DFT results

zinc-blende cadmium sulfide [F-43m, no. 216] by PBE+D4 → birefringence (extraordinary less ordinary index) 0.000; vs lab value: CdS (P63mc): size of the birefringence 0.014 (single crystal, at 550 nm)
copper(II) sulfide [P4<sub>2</sub>/mmc, no. 131] by MACE-MPA-0 (machine-learned potential) → volume 18.0 Å³/atom; vs lab value: CuS (P63/mmc): volume 16.96 Å³/atom (295 K, diffraction)
ordered CdSe<sub>0.4</sub>Te<sub>0.6</sub> [I-4m2, no. 119] by PET-OMAD-S+D3(BJ) (machine-learned potential) → lowest optical phonon at the zone centre (negative if imaginary) 26.26 cm⁻¹
ZrTiGeSi<sub>3</sub> [C2, no. 5] by PET-OMat-S (machine-learned potential) → formation energy -0.49 eV/atom
Nb<sub>3</sub>CN<sub>2</sub> [P-3m1, no. 164] by MACE-MPA-0 (machine-learned potential) → formation energy -0.81 eV/atom
Ba<sub>2</sub>SrTi<sub>3</sub>O<sub>9</sub> [P4mm, no. 99], +2.4% biaxial strain in the (001) plane by PBEsol → volume 12.7 Å³/atom
lithium fluoride [Fm-3m, no. 225], +0.8% uniaxial strain along [001] by r2SCAN+D4 → volume 7.9 Å³/atom; vs lab value: unstrained LiF (Fm-3m): volume 8.17 Å³/atom (diffraction)
MgZnW<sub>2</sub>O<sub>8</sub> [P2, no. 3], -1% biaxial strain in the (001) plane by PBE → longest distance from Mg to its first shell of neighbours 2.149 Å, strain normal to the (001) plane 0.740 %
ordered W<sub>0.5</sub>Mo<sub>0.5</sub>S<sub>2</sub>, sheet, +0.75% biaxial strain in its plane by RPBE → electron affinity 4.05 eV
BiSbSe<sub>2</sub>Te [R3m, no. 160] by LDA (remark: without LO-TO splitting) → highest zone-center phonon frequency 186 cm-1; vs lab value: highest zone-centre phonon 186.6 cm⁻¹ (5 K, polarised Raman scattering)
Pt3PdSi4 [Pm] by rSCAN (remark: doubtful: it includes the strain energy of another functional's geometry) → formation energy -0.63 eV/atom
WMoSe6 [P4mm] by PBEsol (remark: doubtful) → density of states within about 0.2 eV of the Fermi level 0.344 states/eV per atom
elpasolite dipotassium sodium hexafluoroaluminate by PET-MAD-S 1.6 (machine-learned potential) → volume 13.2 Å³/atom; vs lab value: volume 13.36 Å³/atom (diffraction)
rock-salt lead selenide, +0.8% biaxial strain in the (001) plane by r2SCAN → hole mass (harmonic mean over directions) 0.143 m_e, energy relative to the unstrained cell 1.532 meV/atom, mean in-plane stress, positive in tension 1.056 GPa; vs lab value: unstrained PbSe (halite, Fm-3m): hole mass 0.34 m_e
Ag4VO4 [I-4], +1% biaxial strain in the (100) plane, other dimensions held by PBE → energy relative to the unstrained cell 1.521 meV/atom, mean in-plane stress, positive in tension 1.519 GPa
TaMo2 [P-3m1] by MACE-MPA-0 (machine-learned potential) → lowest optical phonon at the zone centre (negative if imaginary) 151.3 cm⁻¹
MgLaScO4 [I4mm] by PBEsol → computed smallest direct gap 2.877 eV
MnCoPtNi [Pmmm, no. 47], +1.5% biaxial strain in the (001) plane by PBEsol → computed band gap 0.00 eV
AuCuIn<sub>8</sub> [C222, no. 21], -1.5% biaxial strain in the (001) plane by PBEsol → mean in-plane stress, positive in tension -1.543 GPa
TiO2-II [Pbcn] by PBEsol → volume 10.2 Å³/atom; vs lab value: TiO2 (P42/mnm): volume 10.40 Å³/atom (diffraction)
Ba2TiNbTe6 [P-3m1] by SevenNet-0 (machine-learned potential) (remark: without LO-TO splitting) → highest zone-center phonon frequency 129 cm-1
Al<sub>5</sub>InN<sub>6</sub> [P4/mmm, no. 123] by PBEsol → hole mass (harmonic mean over directions) 0.440 m_e, shear modulus (Hill average) 176.2 GPa, Young's modulus (Hill average) 422.9 GPa, elastic constant C11 529.7 GPa, elastic constant C12 36.19 GPa
ScInAl<sub>2</sub>N<sub>4</sub> [P3m1, no. 156] by PET-OMAD-S (machine-learned potential) → bulk modulus 162 GPa
Sb4GaVSe10 [Cm] by PBE → volume 29.6 Å³/atom